Calculated properties

NiFe2ZnN in P4/mmm, #123 / HSE06 / calculated band gap 0.0 eV
MgCd2HgS2Se2 in Pm, #6 / HSE06 / calculated band gap 1.6 eV
In5Ga2P3As4 in R3m, #160 / HSE06 / calculated band gap 0.5 eV
Al4NP3 in P3m1, #156 / HSE06 / calculated band gap 1.2 eV
Rb4HCl2Br in P2/m, #10, under uniaxial strain of -1% in the [100] direction / B1WC / calculated band gap 4.6 eV
AuIn2AsTe2 in I-4m2, #119 / HSE06 / calculated band gap 0.0 eV
SnCd5Se5Te in P3m1, on the lattice of SnGe5Se5Te / HSE06 / calculated band gap 0.0 eV
silver aluminate in P63/mmc, #194, applied [11-20]–[0001] shear of +3.38% / PBE0 / calculated band gap 3.6 eV [experiment: AgAlO2 (Pna21): optical gap = 2.8 eV (give or take 0.1, at an unstated temperature, by diffuse reflectance, on a powder)]
Lu4Si3GeO14 in Pm, #6 / r2SCAN / calculated band gap 5.1 eV
Bi2TaNbO8 in P2, #3 / DD-r2SCANH+SOC / calculated band gap 3.5 eV
K2LiAs in R3m, #160 / LDA / calculated band gap 0.6 eV
Nb3WS8 in C2/m, #12 / r2SCAN+D3(BJ) / calculated band gap 0.0 eV